With DFT (PBEsol), we obtain for Cd on the In site in InGa2AlO6 (space group R3) (1 in 4) a substitution energy of 3.06 eV.
With rev-vdW-DF2, we obtain for a two-dimensional (2D) nanosheet of HfZrSSe2Te (remark: doubtful) an IP of 5.00 eV.
With DFT-LDA, we obtain for neutral Sn on the Se site (site 3 of 3) in Sn4S5Se3 (space group P3m1) (36-atom cell, from the pure elements) an E_f of 1.15 eV.
With r2SCAN meta-GGA, we obtain for Bi on the Ge site (next to 4 Si) in SiGe (space group P-3m1) (1 in 16) (remark: doubtful: it includes the strain energy of another functional's geometry) a substitution energy of 1.85 eV.
Calculations on the (11-20) surface plane of CdZnSSe (space group R3m) (8.0 Å film) with DFT (PBE) yield an electron affinity χ of 3.93 eV.
Calculations on HfTiGe2O8 (space group Immm) with DFT (PBE) yield a cell volume per atom of 10.8 Å³/atom.
With rSCAN, we obtain for a two-dimensional (2D) nanosheet of SnGe3S5Se3 (remark: doubtful) an IP of 6.03 eV.
With r2SCAN meta-GGA, we obtain for PtNi3Si4 (space group Amm2) a density of states N(E) averaged over approximately EF ± 0.4 eV of 0.256 states/eV per atom.
Calculations on a neutral vacant Ge site in hexagonal GeO2 (27-atom cell) with r2SCAN meta-GGA yield a net spin magnetization integrated over the cell of 4 Bohr magnetons and a highest spin magnetic moment among all atomic sites of 0.887 Bohr magnetons.
Calculations on the (110) surface of HfZrN2 (space group P4/mmm) (9.1 Å film) with MACE-MPA-0 (machine-learned potential) yield a surface formation energy of 1.38 J/m2.
Calculations on WMoIrCoCu4 (space group Amm2) with r2SCAN meta-GGA yield an E_form of 0.24 eV per atom.
With BLYP, we obtain for the (111) surface of Ag (space group Fm-3m) (12.0 Å film) a density of states N(E) averaged over approximately EF ± 0.2 eV of 0.298 states/eV per atom.
Experiment gives undoped PbHfO3 (perovskite, Pbam) a band gap of 3.4 eV (optical measurement). Calculations on Sb on the Pb site (4-fold site) in antiferroelectric orthorhombic PbHfO3 (1 in 8) with DFT (PBE) yield a computed largest energy gap near the Fermi level of 2.112 eV and a computed energy gap between occupied and unoccupied states of 0.000 eV.
Calculations on a two-dimensional (2D) nanosheet of Ta4Se5S3 with DFT (PBEsol) yield a density of states N(E) averaged over approximately EF ± 0.4 eV of 0.586 states/eV per atom.
With DFT (PBEsol), we obtain for the (001) surface of TiAu2 (space group I4/mmm) (8.5 Å film) a magnetic moment of 0.06 μ_B/atom.
Calculations on F on the O site in Li2PdO2 (space group Immm) (1 in 18) with HSE06@PBE (remark: doubtful) yield a computed largest energy gap near the Fermi level of 1.109 eV.
Measurements on InSe (R3m) find a band gap of 1.47 eV (nanostructure, 5 layers, 300 K, Photoluminescence). Calculations on a two-dimensional (2D) nanosheet of InSe (space group R3m) (2 layers) with HSE06@PBE yield a computed band gap of 1.67 eV.
When HfSiO4 (amorphous) is measured, the band gap is 6.0 eV. Calculations on HfSiO4 (space group F-43m) with DFT-LDA yield a computed largest energy gap near the Fermi level of 5.255 eV and a computed energy gap between occupied and unoccupied states of 5.255 eV.
With DFT-LDA, we obtain for the (100) surface plane of Li2Sr2CTe (space group Pmn21) (4.1 Å film) an electron affinity χ of 2.39 eV.
With r2SCAN meta-GGA, we obtain for a neutral vacant vanadium site in VTaC2 (space group R-3m) (28-atom cell, from the pure elements) an E_f of 4.47 eV.
With MACE-MPA-0 (machine-learned potential), we obtain for the neutral N self-interstitial in GeSi5N8 (space group Pm) (28-atom cell, from the pure elements) an E_f of 4.60 eV.
In experiments on undoped In2O3 (corundum type, R-3c), the band gap is 3.0 eV (approximate). With DFT (PBEsol), we obtain for Zn on the In site in corundum-type In2O3 (space group R-3c) (1 in 12) a computed largest energy gap near the Fermi level of 0.980 eV and a computed energy gap between occupied and unoccupied states of 0.000 eV.
Calculations on HfZrTaVTe8 (space group P2/m) with PBE+D3(BJ) yield a cell volume per atom of 26.5 Å³/atom.
With PET-OMAD-S+D3(BJ) (machine-learned potential), we obtain for a sheet of SnO (space group Pmn21) (3 layers) a cleavage energy of 0.63 J/m2.